Simulation summary

[optB88-vdW] Cr2PdTe6 (P-31m): density of states within about 0.2 eV of the Fermi level = 0.435 states/eV per atom, spin polarisation near the Fermi level = 33.12 %, largest spin moment on one atom = 2.732 μB
[r²SCAN+D3(BJ)] Bi3Se4 (R-3m), +2% uniaxial strain along [0001], other dimensions held: mean distance to the nearest neighbour = 2.906 Å, shortest distance from Se to its first shell of neighbours = 2.852 Å, longest distance from Se to its first shell of neighbours = 3.186 Å
[PBEsol] V4Pd (Fmmm), at 4 GPa: volume = 13 Å³ per atom
[HSE06+D3] C3FN (P21/m), pressure: 3 GPa: calculated band gap = 5.5 eV
[HSE12s] TiOsFeAl (F-43m), under biaxial strain of +1.2% in the (001) plane: magnetic moment = 0.7 μB per atom
[r²SCAN+D3(BJ)] HfTiSn2S8 (P3m1): calculated smallest direct gap = 0.861 eV
[HLE16] KNa2P (R3m) (remark: doubtful): hole mass (harmonic mean over directions) = 0.977 m_e
[AM05] Pb3HgSe2Te2 (Amm2) (remark: doubtful: it includes the strain energy of another functional's geometry): formation energy = -0.4 eV per atom
[HSE06] Sr2Rh4CuSb3 (P-4m2): calculated band gap = 0.0 eV
[GLLB-SC] AlGa2N3 (Cmc21), [001] axis strained by -4.5%, remaining dimensions unchanged: hole mass (harmonic mean over directions) = 0.610 m_e
[rev-vdW-DF2] dry ice (CO2), uniaxially strained by -1.5% along [110]: volume = 14 Å³ per atom; vs expt.: unstrained CO2 (Pa-3): volume = 14.82 Å³/atom (150 K, diffraction)
[WC+U] FrCrS2 (R-3m), ↑↑↓↓: magnetic moment = 0.0 μB per atom